r2SCAN0 predicts that L12 Pd3Fe in Pm-3m has a unit-cell parameter a of 3.854 Å. Measurements on it find a = 3.854 Å (AuCu3 type, 298 K, ordered, long-time annealed, before hydrogen uptake, X-ray powder diffraction).
PBE+D3 predicts that zinc-blende GaP in F-43m has a single-crystal elastic constant C33 of 132 GPa, a single-crystal elastic constant C44 of 67.7 GPa and a single-crystal elastic constant C66 of 67.7 GPa. When it is measured, the C44 is 70.33 GPa (single crystal, 300 K).
PET-OMat (a learned potential that was trained on PBE), at its own relaxed structure and not DFT's predicts that orthorhombic PtGe has a volume of 16.8 Å³ per atom. Measurements on it find a volume of 16.08 Å³/atom (diffraction).
revPBE gives Y-124 (Cu4YBa2O8) a Cu spin magnetic moment m_s of 0.00 μ_B.
RPBE gives pyrite-type RhSe2 a magnetic moment per atom of 0.00 μB per atom.
PBE0 gives BiAgCs2Cl6 double perovskite a modulus of elasticity in shear (isotropic) of 8.49 GPa, an E_iso of 22.8 GPa, a Poisson coefficient ν in the isotropic approximation of 0.344, a single-crystal elastic constant C11 of 37.1 GPa, a single-crystal elastic constant C12 of 17.9 GPa and a single-crystal elastic constant C13 of 17.9 GPa. As measured, it has a C11 of 42.8 GPa (single crystal, 293 K, Brillouin light scattering) and a C12 of 21.2 GPa (single crystal, 293 K, Brillouin light scattering).
PBE+D3 predicts that 2H-SnS2 in P-3m1 has a calculated lowest direct bandgap of 1.70 eV. Experiment gives it a smallest direct gap of 2.88 eV (CdI2 type (C6), direct transition, optical absorption).
DFT-HSE06 gives 1T-TiS2 in P-3m1 a ΔH_f of -1.46 eV/atom. When TiS2 (P-3m1) is measured, the formation enthalpy is -407 kJ/mol (powder, thermochemical tables of Kubaschewski et al.).